DD-PBE0 predicts that Ag₂InGaSe₂Te₂ in C2, No. 5 ((001) biaxial strain, ε = +2%) has a calculated band gap of 0.78 eV. HSE06+D3(BJ) predicts that TlInH₂S₂ in P1̄, No. 2 has a heat of formation of -0.31 eV per atom. DFT-HSE06 gives Sr₂IrCd in Cm, No. 8 ((001) biaxial strain, ε = +2.25%) (remark: without LO-TO splitting) a highest Γ-point phonon frequency of 153 cm-1. HSEsol+SOC gives ScBi3Se4Te2 in Cm a calculated minimum direct band gap of 0.532 eV. DFT-PBEsol gives monoclinic Ga₂S₃ in Cc, No. 9 ((001) biaxial strain, ε = -1.2%) (remark: without LO-TO splitting) a highest Γ-point phonon frequency of 396 cm-1. As measured, unstrained Ga2S3 (Cc) has a highest zone-centre phonon of 411 cm⁻¹ (powder, infrared spectroscopy). DFT-r2SCAN gives ordered Mg₀.₇₅Cd₀.₂₅S in Cmmm, No. 65 a lowest q = 0 optical phonon frequency ν_opt (minus sign if imaginary) of 91.12 cm-1, an average lattice thermal conductivity at 300 K of 4.648 W/mK and an average κ_L at 300 K (isotopically pure) of 4.707 W/mK. DFT-r2SCAN predicts that LaInSi₂ in P3̄m1, No. 164 (remark: without LO-TO splitting) has a highest Γ-point phonon frequency of 308 cm-1. DFT-PBEsol gives Li₂MgHfSe₄ in P2/m, No. 10 a heat of formation of -1.30 eV per atom. DFT-HSE06 gives Sc2TiSe4 in Cmmm a density of states within about 0.2 eV of the Fermi energy of 0.250 states/eV per atom, a spin polarisation in the vicinity of the Fermi level of 29.29 % and a largest local spin magnetic moment μ_spin of 1.018 μ_B. r2SCAN+rVV10 gives Sc₄AsP₂Bi in P2/m, No. 10 a density of states within about 0.4 eV of the Fermi energy of 0.179 states/eV per atom. vdW-DF predicts that RbNaZn2Sb2 in P-3m1 (remark: doubtful: it includes the strain energy of another functional's geometry) has a heat of formation of -0.40 eV per atom. MACE-MPA-0 (machine-learned potential) predicts that Sn9Si in I-4 has an arithmetic mean of the Voigt and Reuss shear moduli of 11.85 GPa, an E_Hill of 32.17 GPa, a C11 of 51.63 GPa, a C12 of 29.77 GPa, a C13 of 31.58 GPa and a C33 of 50.01 GPa. DFT (LDA) gives Sn₄TiS₄Se₆ in P3m1, No. 156 (pressurized to 2 GPa) a V/N of 21.5 Å3/atom. B3PW91 gives Ga₃AlPAs₃ in R3m, No. 160 (pressurized to 4 GPa) a calculated band gap of 2.46 eV. HSE03 predicts that Ag₂CdZrTe₄ in I4̄2m, No. 121 has a calculated minimum direct band gap of 1.386 eV. DFT-r2SCAN gives YAgAu₂ in P4/mmm, No. 123 a heat of formation of -0.49 eV per atom.